When Sc$_{2}$Hf$_{5}$ZrN$_{2}$ (Amm2) is calculated with PBEsol, the mean atomic volume is 18.0 A^3/atom.

We ran PBE on TlGaSeTe (Fmmm) and found that its mean atomic volume is 30.5 A^3/atom.

We ran PET-MAD-S 1.6 (machine-learned potential) on TiNbSi4 (Amm2) and found that its mean atomic volume is 14.4 A^3/atom.

When SnSb$_{2}$Te$_{4}$ (R$\bar{3}$m) is calculated with LDA, the mean atomic volume is 30.8 A^3/atom. Measurements on it find a volume of 31.94 Å³/atom (diffraction).

We ran MACE-MPA-0 (machine-learned potential) on Si$_{2}$As$_{2}$O (Cmc2$_{1}$) and found that its mean atomic volume is 21.2 A^3/atom.

When InGaP2 (P3m1) is calculated with PET-MAD-S 1.6+D3(BJ) (machine-learned potential), the mean atomic volume is 22.6 A^3/atom.

We ran PBEsol+D3(BJ) on AlBNP (P$\bar{6}$m2) and found that its mean atomic volume is 13.4 A^3/atom.

When PbSnSTe (Pmmn) is calculated with PBE, the mean atomic volume is 29.9 A^3/atom.

We ran PBEsol on AuGa (Pnma) and found that its mean atomic volume is 17.4 A^3/atom. Experimentally, AuGa (Pnma) has a volume of 17.14 Å³/atom (diffraction).

When CuAu-I-type Ga$_{2}$SbAs is calculated with PBE+D3(BJ), the mean atomic volume is 25.9 A^3/atom.

We ran PET-OMat-S (machine-learned potential) on PtFeCo$_{5}$Ni (Immm) and found that its mean atomic volume is 11.7 A^3/atom.

We ran PBE on Ti2CN (R-3m) and found that its mean atomic volume is 9.9 A^3/atom.

When Pt$_{2}$Si$_{3}$ (P6$_{3}$/mmc) is calculated with MACE-MPA-0 (machine-learned potential), the mean atomic volume is 16.0 A^3/atom.

We ran BLYP on PtPdNi$_{2}$Si$_{3}$Ge (Pm) and found that its mean atomic volume is 15.1 A^3/atom.

When Al$_{4}$PAs$_{2}$Sb (Cm) is calculated with PBEsol, the mean atomic volume is 23.7 A^3/atom.

We ran MACE-MPA-0 (machine-learned potential) on TiW$_{4}$ (C2/m) and found that its mean atomic volume is 16.1 A^3/atom.

We ran PW91 on La$_{2}$HfTiO$_{7}$ (Imma) and found that its mean atomic volume is 13.8 A^3/atom.

We ran PET-MAD-S 1.6 (machine-learned potential) on cubic aluminum monophosphide and found that its mean atomic volume is 20.5 A^3/atom.

When W$_{2}$CoNi (Pmmm) is calculated with PET-OMat-S (machine-learned potential), the mean atomic volume is 13.3 A^3/atom.

We ran PBEsol on Y$_{3}$LuO$_{3}$S$_{3}$ (Pm) and found that its mean atomic volume is 18.2 A^3/atom.

We ran rigid-ion Morse (force field) on Ba$_{3}$GeO$_{5}$ (I4/mcm) and found that its mean atomic volume is 17.6 A^3/atom.

When wurtzite magnesium telluride is calculated with r2SCAN+D4, the mean atomic volume is 33.4 A^3/atom. In the lab, it shows a volume of 33.00 Å³/atom (diffraction).

When HfZrN$_{2}$ (I4$_{1}$/amd) is calculated with PET-OMAD-S (machine-learned potential), the mean atomic volume is 11.6 A^3/atom.

We ran r2SCAN on lithium aluminum selenide (I-42d, no. 122) and found that its mean atomic volume is 23.2 A^3/atom.